DFT results

At the r2SCAN level, orthorhombic Pb₂Sn₂SeS₃ (space group Cmmm, orthorhombic) shows a lattice constant a of 8.407 Å, a lattice constant b of 11.91 Å, a lattice constant c of 4.203 Å, a density of 6.527 g/cm³, a mean distance to the nearest neighbour of 2.954 Å and a shortest distance from Se to its first shell of neighbours of 3.007 Å.

According to r2SCAN, NiPtBi3 (space group P21/m) (-1.5% uniaxial strain along [001]) has a lattice constant a of 7.574 Å, a lattice constant b of 4.142 Å, a lattice constant c of 7.522 Å, a density of 12.47 g/cm³, a mean distance to the nearest neighbour of 2.734 Å and a shortest distance from Ni to its first shell of neighbours of 2.597 Å.

In experiments on C16H10HgN4O2 (P-1), a = 4.555, b = 7.537, c = 10.635 Å (single crystal, 85 K, single-crystal X-ray diffraction, on the paper's own axes). According to r2SCAN+D3(BJ), triclinic C₁₆H₁₀HgN₄O₂ (space group P1̄, triclinic) (P = 1.5 GPa) has a lattice constant a of 4.519 Å, a lattice constant b of 7.014 Å, a lattice constant c of 10.67 Å, a density of 2.613 g/cm³, a mean distance to the nearest neighbour of 1.196 Å and a shortest distance from C to its first shell of neighbours of 1.080 Å.

At the r2SCAN level, orthorhombic Mn₅Ru (space group Amm2, orthorhombic) shows a lattice constant a of 4.012 Å, a lattice constant b of 2.534 Å, a lattice constant c of 12.97 Å, a density of 9.465 g/cm³ and a mean distance to the nearest neighbour of 2.441 Å.

At the r2SCAN level, monoclinic ordered Sn₀.₅Si₀.₅O₂ (space group Cc, monoclinic) shows a lattice constant a of 9.657 Å, a lattice constant b of 5.031 Å, a lattice constant c of 8.874 Å, a density of 3.580 g/cm³, a mean distance to the nearest neighbour of 1.670 Å and a β of the conventional cell of 114.9 °.

According to r2SCAN, rhombohedral IrCo₄Ni₂ (space group R3m, rhombohedral) has a lattice constant a of 2.551 Å, a lattice constant c of 42.69 Å, a density of 11.29 g/cm³, a mean distance to the nearest neighbour of 2.470 Å, a shortest distance from Co to its first shell of neighbours of 2.445 Å and a longest distance from Co to its first shell of neighbours of 2.626 Å.

At the PBEsol level, orthorhombic BaSrZr₂O₆ (space group Amm2, orthorhombic) shows a lattice constant a of 8.309 Å, a lattice constant b of 5.877 Å, a lattice constant c of 5.894 Å, a density of 5.808 g/cm³, a mean distance to the nearest neighbour of 2.208 Å and a shortest distance from Ba to its first shell of neighbours of 2.882 Å.

When Sr2Cu3O5 (Cmmm) is measured, a = 3.929 Å (290 K, powder X-ray diffraction, on the paper's own axes). According to r2SCAN, Sr2Cu3O5 (space group Cmmm) (-2% biaxial strain in the (010) plane) has a lattice constant a of 3.837 Å, a lattice constant b of 19.65 Å, a lattice constant c of 3.404 Å, a density of 5.769 g/cm³, a mean distance to the nearest neighbour of 2.036 Å and a shortest distance from Sr to its first shell of neighbours of 2.565 Å.